Calculated properties

GGA-PBEsol gives LuLaMgSiO<sub>6</sub> (space group No. 146) a calculated direct band gap of 5.037 eV.

PBEsol+U predicts that zinc telluride (space group No. 216) ([001], [110] shear strain component = +3%) has a calculated direct band gap of 1.193 eV. Measurements on unstrained ZnTe (cubic, F-43m) find a band gap of 2.26 eV (300 K).

TASK predicts that CrVO4-type indium vanadate has a calculated direct band gap of 4.032 eV.

GGA-PBEsol predicts that Cs2AgIrCl6 (space group P-3m1) has a calculated direct band gap of 1.865 eV.

r²SCAN0 predicts that the strontium hafnium vanadium oxide SrHfV<sub>2</sub>O<sub>8</sub> (space group No. 12) (-1.5% [001] uniaxial strain) has a calculated direct band gap of 5.740 eV.

HSE gives Ti<sub>2</sub>HfSiC<sub>4</sub> (space group No. 156) a calculated direct band gap of 1.626 eV.

HSE predicts that Ba<sub>2</sub>NaSbO (space group No. 123) has a calculated direct band gap of 0.413 eV.

DD-r²SCANH predicts that the magnesium mercury oxide MgHgO<sub>2</sub> (space group No. 166) (P = 12 GPa) has a calculated direct band gap of 3.969 eV.

r²SCAN predicts that the scandium indium aluminum oxide ScInAl<sub>2</sub>O<sub>6</sub> (space group No. 164) (P = 8 GPa) has a calculated direct band gap of 4.074 eV.

HSE06+D3(BJ) gives Ga<sub>2</sub>SeS (space group No. 156) a calculated direct band gap of 2.204 eV.

HLE16 gives the strontium aluminum vanadium oxide Sr<sub>2</sub>AlVO<sub>6</sub> (space group No. 225) a calculated direct band gap of 1.273 eV.

HSE predicts that h-BN (space group P63/mmc) (+1.5% uniaxial strain along [1-100], other dimensions held) has a calculated direct band gap of 5.957 eV. In experiments on BN (hexagonal (layered), P63/mmc), the smallest direct gap is 6.42 eV (film, 300 K, photocurrent excitation spectroscopy).

HSE gives SrC2 (space group P42/mnm) a calculated direct band gap of 3.642 eV.

HSE predicts that Si<sub>2</sub>CN<sub>4</sub> (space group No. 41) ([001], [100] shear strain component = +2.25%) has a calculated direct band gap of 5.821 eV.

HSE predicts that ZnS2 (space group Pa-3) has a calculated direct band gap of 2.934 eV.

HSE06+D3 gives Se<sub>2</sub>O (space group No. 5) a calculated direct band gap of 2.839 eV.

B3PW91 predicts that GaCu<sub>2</sub>BTe<sub>4</sub> (space group No. 82) (+0.5% [100] uniaxial strain) has a calculated direct band gap of 2.091 eV.

HSE predicts that SnGe<sub>7</sub>Si<sub>4</sub> (space group No. 1) (biaxially strained by +1.6% in the (001) plane, cell otherwise fixed) has a calculated direct band gap of 0.632 eV.

GGA-PBEsol gives Cs2SF4Cl2 (space group I4/m) a calculated direct band gap of 2.292 eV.

DD-RSH-CAM+SOC gives Lu2Si2O7 (space group C2/m) (+1.5% biaxial strain in the (100) plane) a calculated direct band gap of 8.666 eV. Measurements on unstrained Lu2Si2O7 (C2/m) find an optical gap of 7.15 eV (10 K, exciton peak in synchrotron VUV luminescence excitation).

HSE predicts that rock-salt scandium nitride (biaxially strained by -1.5% in the (110) plane) has a calculated direct band gap of 1.849 eV, a strain energy of 8.346 meV per atom and a mean biaxial stress (tension positive) of -8.066 GPa. In experiments on unstrained ScN (rock-salt, Fm-3m), the smallest direct gap is 2.1 eV.

evGW@r²SCAN predicts that ZrBaAs<sub>2</sub>O<sub>8</sub> (space group No. 12) has a calculated direct band gap of 7.647 eV.

HSE06+D3 predicts that krypton (space group No. 194) (P = 3 GPa) has a calculated direct band gap of 8.938 eV. In the lab, Kr (Fm-3m) at ambient pressure shows a band gap of 11.6 eV (exciton series limit in absorption and reflection).

TASK predicts that RbHI<sub>2</sub> (space group No. 15) (at the lattice parameters of CsHI<sub>2</sub>) has a calculated direct band gap of 5.514 eV.

evGW0@r²SCAN predicts that AgAlCl3Br (space group P1) (on the lattice of AgGaCl3Br) has a calculated direct band gap of 6.659 eV.

HSE gives the copper magnesium oxide Cu<sub>2</sub>MgO<sub>4</sub> (space group No. 141) a calculated direct band gap of 2.728 eV.

DSH predicts that osmium tetroxide (space group No. 121) (P = 6 GPa) has a calculated direct band gap of 5.971 eV.

r²SCAN+SOC gives chalcopyrite copper gallium telluride (+1.5% [110] uniaxial strain) a calculated direct band gap of 0.500 eV. In the lab, unstrained CuGaTe2 (chalcopyrite, I-42d) shows a band gap of 1.23 eV.

HSE predicts that ScInN2 (space group Pmmn) has a calculated direct band gap of 3.135 eV.

DD-RSH-CAM+SOC predicts that the rubidium lutetium scandium sulfide Rb<sub>2</sub>LuScS<sub>4</sub> (space group No. 10) has a calculated direct band gap of 3.676 eV.

DFT-LDA predicts that zinc-blende BeS (space group F-43m) has a calculated direct band gap of 5.481 eV.

HSE predicts that Al<sub>5</sub>P<sub>4</sub>As (space group No. 82) (P = 0.5 GPa) has a calculated direct band gap of 2.665 eV.